formula  space group  system  functional  remark  result  observed
hexagonal URhAl  P-62m  +0.75% [0001] uniaxial strain  r2SCAN meta-GGA  -  average volume per atom 18.7 Å³/atom  unstrained URhAl (P-62m): volume = 18.79 Å³/atom (diffraction)
CoB4O7  Cmcm  spins alternating (001) planes  MS-B86bl  -  computed band gap Eg 2.18 eV  -
tetragonal Ta2Sn  I4/mmm  -  AM05  -  average volume per atom 18.6 Å³/atom  -
monoclinic HfZr3S8  C2/m  applied [010]–[100] shear of +3.6%  rev-vdW-DF2  -  computed band gap Eg 0.72 eV  -
SnPt2S2Se4  P3m1  -  r2SCAN+rVV10  doubtful: it includes the strain energy of another functional's geometry  ΔHf -0.47 eV/atom  -
trigonal Ga4TeSe2S  P3m1  -  PBEsol+D3(BJ)  doubtful: it includes the strain energy of another functional's geometry  ΔHf -0.50 eV/atom  -
theta-aluminum(III) oxide  C2/m  -  r2SCAN meta-GGA  -  computed minimum direct band gap 5.877 eV  Al2O3 (α (sapphire), R-3c): band gap = 8.8 eV
hexagonal Eu2AuZn2Sb3  P6_3/mmc  P = 0.5 GPa  r2SCAN meta-GGA  -  density of states within about 0.4 eV of the Fermi energy 1.479 states/eV per atom; spin polarization around the Fermi energy 93.68 %; maximum local spin moment 6.522 Bohr magnetons  -
triclinic C16H4Cl4N4  P-1  P = 1 GPa  optB88-vdW  -  computed band gap Eg 1.68 eV  -
Co2CuIn4  C2/m  -  HSE06 hybrid DFT  doubtful: it includes the strain energy of another functional's geometry  ΔHf 0.08 eV/atom  -
rhombohedral Rb4CdAs2  R-3m  lattice parameters set to K4CdAs2 values  evGW@r2SCAN  -  computed minimum direct band gap 2.118 eV  -
triclinic C16H8N2  P-1  P = 3 GPa  DD-PBE0  -  computed minimum direct band gap 2.657 eV  -